DFT results

Q: What does PBEsol give for Mg3ZnSi4O12 (C2)?
A: The static permittivity is 7.

Task: estimate the PBE+D3 result for a MgCdSe2(11-20) slab (P3m1) (6.5 Å film).
Answer: electron affinity 3.8 eV

Q: What does PBEsol give for a neutral O interstitial in Ti2Al5 (R-3m) (28-atom cell, Ti-rich)?
A: The defect formation energy is -5.7 eV.

Q: What does PBEsol give for RuPt3 (Imm2)?
A: The density of states within about 0.4 eV of the Fermi level is 1.489 states/eV per atom, the Drude plasma energy (mean over directions) is 5.182 eV, the resistivity times mean free path, ρλ (mean over directions) is 6.653 10⁻¹⁶ Ω m² and the energy of mixing from Ru and Pt in the P63/mmc structure is 52.63 meV/atom.

Q: What does MS2 give for a tetragonal germanium disulfide(110) slab (I-42d) (9.8 Å film) (remark: doubtful: it includes the strain energy of another functional's geometry)?
A: The surface energy is 0.6 J/m².

Q: What does PBEsol give for Li4AgCl3Br2 (Immm)?
A: The bulk modulus is 35 GPa.

Task: estimate the PET-MAD-S 1.6 (machine-learned potential) result for HfNbC2 (P-6m2).
Answer: shear modulus (Hill average) 127.5 GPa, Young's modulus (Hill average) 322.4 GPa, elastic constant C11 420.1 GPa, elastic constant C12 124.3 GPa, elastic constant C13 161.0 GPa and elastic constant C33 324.0 GPa

Q: What does PBEsol give for substitutional carbon on the boron site in Sc3BIn (R-3m) (1 in 7) (remark: doubtful)?
A: The density of states within about 0.4 eV of the Fermi level is 0.764 states/eV per atom.

Q: What does PBE give for a 2H-copper gallium oxide(11-20) slab (P6_3/mmc) (4.5 Å film)?
A: The ionization potential is 4.8 eV.

Task: estimate the r2SCAN result for substitutional oxygen on the nitrogen site (next to 3 Si) in Ge3Si3N8 (P-6) (1 in 16).
Answer: lattice constant a 7.886 Å, lattice constant c 2.995 Å, mean distance from the doped site to its 3 nearest neighbours 1.807 Å and change in volume per atom 1.729 %

Task: estimate the PBE result for InCu3O2 (R-3m) (remark: doubtful: it includes the strain energy of another functional's geometry).
Answer: energy of formation -0.4 eV per atom

Q: What does PBE give for the (110) surface of MnCoPd2 (Pmmm) (4.4 Å film)?
A: The mean distance to the nearest neighbour is 2.552 Å, the distance between the film's outermost nuclei is 2.328 Å and the shortest distance between two atoms is 2.418 Å.

Task: estimate the WC result for a ZrNi4As2(001) slab (P4_2/mnm) (7.4 Å film) (remark: doubtful: it includes the strain energy of another functional's geometry).
Answer: surface energy 2.0 J/m²

Q: What does PET-MAD-S 1.6 (machine-learned potential) give for a lonsdaleite-type tin(10-10) slab (8.0 Å film, hydrogen-capped)?
A: The surface energy relative to the bulk and H2 molecules is 0.496 J/m².

Q: What does LDA give for a neutral native tungsten interstitial in vacancy-ordered double perovskite Rb2WCl6 (Fm-3m) (36-atom cell, from the pure elements) (remark: doubtful: it includes the strain energy of another functional's geometry)?
A: The defect formation energy is 3.1 eV.

Task: estimate the PBEsol result for substitutional niobium on the molybdenum site in WMoO6 (P4cc) (1 in 4) (remark: doubtful).
Answer: change in volume per atom 4.937 %

Task: estimate the MS2 result for a Si2CGe(11-20) slab (P3m1) (3.4 Å film).
Answer: calculated band gap 0.1 eV

Q: What does PBE+D3(BJ) give for a neutral vacancy on the tungsten sublattice in WMoSe2Te2 (P3m1) (24-atom cell, from the pure elements)?
A: The defect formation energy is 3.3 eV.

Q: What does r2SCAN give for silver indium telluride (AgInTe2) (Fdd2)?
A: The volume is 34 Å³ per atom.
Experiment gives AgInTe2 (I-42d) a volume of 33.02 Å³/atom (diffraction).

Task: estimate the PBEsol result for a neutral germanium antisite on the sulfur site in Ge2STe (Pm) (32-atom cell, from the pure elements) (remark: doubtful).
Answer: defect formation energy 1.3 eV

Task: estimate the r2SCAN result for substitutional phosphorus on the oxygen site (site 2 of 4) in Y2TaNbO8 (C2) (6.25% P).
Answer: lattice constant a 7.261 Å, lattice constant b 11.25 Å, lattice constant c 5.173 Å, mean distance from the doped site to its nearest neighbour 2.403 Å and change in volume per atom 7.156 %

Task: estimate the PBEsol result for Si2GeSn (Pmm2).
Answer: lattice constant a 4.056 Å, lattice constant b 4.081 Å and lattice constant c 5.785 Å

Q: What does PBEsol give for a film with its surfaces parallel to the (110) planes of gallium arsenide (GaAs) (about 8 Å thick, with Sb for the outermost As)?
A: The mean distance to the nearest neighbour is 2.469 Å, the height between the outermost atoms is 7.014 Å and the distance from a replaced site to the nearest atom of the rest of the film is 2.577 Å.

Q: What does PBE give for a gallium-I(010) slab (15.5 Å film)?
A: The surface energy is 0.8 J/m².
Experimentally, Ga (Cmce) has a mean surface energy of 0.77 J/m² (293 K).

Task: estimate the PBEsol result for a sphalerite zinc selenide(110) slab (10.0 Å film).
Answer: calculated band gap 1.8 eV
As measured, bulk ZnSe (zincblende, F-43m) has a band gap of 2.67 eV.

Task: estimate the RPBE+D3(BJ) result for a nanosheet of 2H-tin disulfide (P-3m1) (2 layers).
Answer: electron affinity 5.4 eV
Measurements on SnS2 (P-3m1) find an electron affinity of 4.16 eV (single crystal, 300 K, slight surface contamination, possible band bending, XPS and IPES).

Q: What does HSE06@PBE give for a rock-salt rubidium chloride(001) slab (Fm-3m) (10.0 Å film)?
A: The ionization potential is 7.0 eV.

Task: estimate the PBEsol result for a LiCu2F5(001) slab (Cmcm) (9.7 Å film).
Answer: surface energy 0.3 J/m²

Task: estimate the HSE06 result for a neutral vacancy on the oxygen sublattice (site 5 of 10) in Lu4AlNbO10 (Cc) (32-atom cell).
Answer: calculated widest gap near the Fermi level 2.651 eV and calculated gap between filled and empty levels 2.380 eV

Q: What does r2SCAN give for In3NPAs (P3m1)?
A: The lattice constant a is 4.004 Å, the lattice constant c is 9.941 Å, the density is 5.586 g/cm³, the mean distance to the nearest neighbour is 2.385 Å and the shortest distance between two atoms is 2.173 Å.

Task: estimate the PBEsol result for substitutional zinc on the silver site in silver antimonate (AgSbO3) (Fd-3m) (1 in 8).
Answer: lattice constant a 10.29 Å, mean distance from the doped site to its 6 nearest neighbours 2.410 Å and change in volume per atom 0.066 %

Task: estimate the PBEsol+D3(BJ) result for a sheet of CdMgCl4 (C2/m) (2 layers).
Answer: ionization potential 8.0 eV